First-principles data

Formula, Symmetry, Method, Result, measured
cubic Ir1 Pd1 Ti6, Pm-3, r²SCAN, volume magnetization μ0M 0.078 T; Fermi-level spin polarization 3 %, -
CdCr2S4 thiospinel, -, r²SCAN, volume magnetization μ0M 0.51 T, saturation moment per atom 0.8571 μB